{"formula": "face-centered cubic iridium", "case": "(001) facet, 7.7 Å thick film", "xc": "DFT-PBE", "average nearest-neighbor distance [Å]": 2.668, "height difference between the highest and lowest nuclei in the film [Å]": 5.654, "minimum interatomic distance [Å]": 2.668}
{"formula": "monoclinic Sn3Ge", "sg": "C2/c", "case": "(001) facet, 4.0 Å thick film", "xc": "DFT-PBEsol", "calculated energy band gap [eV]": 0.00}
{"formula": "Mg2ZnO3", "sg": "P-3m1", "xc": "DFT-PBEsol", "average volume per atom [Å^3/atom]": 9.5}
{"formula": "monoclinic NbTi3Si2Ge2", "sg": "Pm", "case": "Cu_Si defect (site 1 of 2), 1 out of 8", "xc": "r²SCAN+rVV10", "substitution energy [eV]": 0.74}
{"formula": "trigonal Hg2SeTe", "sg": "P3m1", "xc": "DFT-PBE", "average volume per atom [Å^3/atom]": 33.9}
{"formula": "Ni3Al4", "sg": "C2/m", "case": "(001) surface, 13.6 Å film", "xc": "DFT-PBE", "work function [eV]": 4.38}
{"formula": "rhombohedral lithium bismuthate", "sg": "R-3c", "case": "(11-20) facet, 8.1 Å thick film", "xc": "DFT-PBEsol", "valence band maximum below the vacuum level [eV]": 7.16}
{"formula": "orthorhombic TaW", "sg": "Cmmm", "xc": "AM05", "remark": "doubtful: it includes the strain energy of another functional's geometry", "formation energy [eV atom⁻¹]": -0.05}
{"formula": "tetragonal Ni2MnFe", "sg": "P4/mmm", "xc": "DFT-PBE", "average volume per atom [Å^3/atom]": 11.8}
{"formula": "2H-molybdenum ditelluride", "sg": "P6_3/mmc", "xc": "DFT (LDA)", "hole eff. mass (directional harmonic avg.) [m_e]": 1.509}
{"formula": "monoclinic CuGaSSe", "sg": "Cc", "xc": "DFT-PBE", "electron effective mass [m_e]": 0.07}
{"formula": "tetragonal Sc2Ni2In", "sg": "P4/mbm", "case": "(100) facet, 10.6 Å thick film", "xc": "DFT-r2SCAN", "remark": "doubtful: it includes the strain energy of another functional's geometry", "surface energy per unit area [J/m^2]": 1.58}
{"formula": "rhombohedral FePt2Ni4", "sg": "R-3m", "xc": "SevenNet-l3i5 (machine-learned potential)", "C44 [GPa]": 54.63}
{"formula": "stishovite (silica)", "sg": "P4_2/mnm", "case": "V_O⁰ defect, 24-atom host supercell", "xc": "HSE06@PBE", "calculated largest spacing between adjacent energy levels near the Fermi level [eV]": 4.983, "calculated energy of the lowest unoccupied state relative to the highest occupied state [eV]": 4.983, "experiment": "undoped SiO2 (P42/mnm): optical gap = 8.75 eV (single crystal, 290 K, optical absorption threshold)"}
{"formula": "TiVS4", "sg": "P2/m", "case": "sheet, 1 layer", "xc": "PBE+D3(BJ)", "remark": "doubtful", "net spin moment [μB/atom]": 0.08}
{"formula": "tetragonal NbW2CrP2", "sg": "P4mm", "case": "W_Nb⁰ defect, 24-atom host supercell", "xc": "DFT-PBE", "mean radial displacement of the defect's first coordination shell (positive outward) [Å]": -0.011, "maximum displacement of a host atom from its unrelaxed position [Å]": 0.032}
{"formula": "monoclinic NaY2ScS4", "sg": "C2/m", "case": "(010) facet, 3.9 Å thick film", "xc": "vdW-DF-cx", "N(E) within ~0.2 eV of E_F [states/eV per atom]": 0.591}
{"formula": "tetragonal Nb4TiN5", "sg": "I4/mmm", "case": "(110) facet, 4.4 Å thick film", "xc": "DFT-r2SCAN", "remark": "doubtful: it includes the strain energy of another functional's geometry", "surface energy per unit area [J/m^2]": 1.30}
{"formula": "trigonal TiSiC2", "sg": "P3m1", "xc": "HSE06+D3(BJ)", "calculated largest spacing between adjacent energy levels near the Fermi level [eV]": 1.893, "calculated energy of the lowest unoccupied state relative to the highest occupied state [eV]": 1.893}
{"formula": "InGaPSb", "sg": "P3m1", "case": "Hg substituting for In, 1 in 9", "xc": "DFT-PBEsol", "N(E) within ~0.4 eV of E_F [states/eV per atom]": 0.194}
{"formula": "trigonal Se", "sg": "P3221", "xc": "PBE+D3(BJ)", "unit-cell edge length a [Å]": 4.063, "c-axis lattice parameter [Å]": 5.135, "experiment": "a = 4.36 Å (hexagonal, 298 K)"}
{"formula": "trigonal ScIn2Y3Al6N12", "sg": "P31m", "xc": "DFT-PBE", "mixing enthalpy with respect to P3m1 InYAl2N4 and P3m1 ScYAl2N4 [meV per atom]": 2.170, "hole eff. mass (directional harmonic avg.) [m_e]": 1.256}
{"formula": "rhombohedral NaInS2", "sg": "R-3m", "case": "(11-20) facet, 5.7 Å thick film", "xc": "DFT-PBE", "electron affinity χ [eV]": 3.49}
{"formula": "trigonal SnPtSe4", "sg": "P-3m1", "case": "Bi_Sn defect, 1 out of 4", "xc": "optB86b-vdW", "remark": "doubtful: it includes the strain energy of another functional's geometry", "substitution energy [eV]": 0.64}